r2SCAN with independent particles and HSE06's gap, at long wavelengths gives carbon (space group Fd-3m, cubic) (on the r2SCAN structure) a real part of the refractive index of 2.30 and a birefringence δ of 0.000. As measured, it has a refractive index of 2.4172 (diamond, yellow light). As measured, C (graphite, P63/mmc) has a size of the birefringence of 0.5 (single crystal).
r2SCANh predicts that half-Heusler SnPtMn has a formation energy per atom of -0.62 eV per atom.
r²SCAN predicts that rock-salt AgBr (space group Fm-3m) has a highest zone-center phonon frequency with LO-TO splitting of 127 cm⁻¹ and a zone-center LO phonon frequency of 127 cm⁻¹. When it is measured, the zone-centre LO phonon is 138 cm⁻¹ (NaCl type).
vdW-DF2 gives Ti5Si3 (space group P63/mcm) a V/N of 16.1 A^3/atom. In experiments on it, the volume is 15.57 Å³/atom (diffraction).
HSE06+D3 gives cesium dihydrogen phosphate (space group P21/m, monoclinic) a calculated E_g (direct) of 7.34 eV.
revPBE+D3 predicts that anti-CdCl2-type diyttrium carbide has a formation energy per atom of -0.34 eV per atom.
r2SCANh predicts that thallium mercury telluride (Tl2Hg3Te4) (space group C2/c, monoclinic) has an a of 13.052 angstrom, a b of 7.381 angstrom, a lattice parameter c of 14.283 angstrom and a lattice angle β of 116.94 degrees.
MS2 predicts that NaYTe4O10 (space group P42/nbc) has an a of 9.000 angstrom and a lattice parameter c of 13.322 angstrom. As measured, it has a = 8.934, c = 13.485 Å (298 K, diffraction).